| Crystal | Space group | System | experiment | Functional | Volume [Å³/atom] |
|---|---|---|---|---|---|
| m-ZrO2 | - | under uniaxial strain of +1.2% in the [100] direction | unstrained ZrO2 (P21/c): volume = 11.74 Å³/atom (diffraction) | rigid-ion Morse (force field) | 11.9 |
| Ga2Al3P5 | I-4m2 | pressure: 1.5 GPa | - | GFN1-xTB (tight binding) | 21.4 |
| CdZn2Te3 | C2221 | +0.75% (100) biaxial strain | - | PET-OMAD-S+D3(BJ) (machine-learned potential) | 29.0 |
| HfZrTi2NbN5 | Imm2 | +1% uniaxial strain along [010] | - | DFT (PBEsol) | 10.6 |
| WNi2RuSi4 | Pm | pressure: 6 GPa | - | DFT (PBEsol) | 12.7 |
| Ti3Nb2N5 | R-3m | - | - | PET-OMat-S (machine-learned potential) | 10.2 |
| BaZn2CTe | P3m1 | - | - | PET-MAD-S 1.6 (machine-learned potential) | 22.2 |
| TaNbSi | P3m1 | - | - | DFT-LDA | 16.8 |
| KGeSbBr2 | P-6m2 | pressure: 1.5 GPa | - | DFT (PBE) | 35.2 |
| NbFeZn2 | P4/mmm | - | - | DFT (PBEsol) | 13.9 |
| MoReS4 | Cm | - | - | rev-vdW-DF2 | 17.6 |
| GaAlN2 | Pmc21 | under uniaxial strain of -2% in the [010] direction | - | DFT (PBEsol) | 10.8 |
| GeSb2Se4 | I-4m2 | pressure: 1.5 GPa | - | DFT (PBEsol) | 24.8 |
| Sn2SSe | P4/mmm | - | - | revPBE | 27.1 |
| MgNiO2 | P3m1 | - | - | SevenNet-0 (machine-learned potential) | 9.5 |
| 4H-GeC | P63mc | - | - | DFT (r2SCAN) | 11.9 |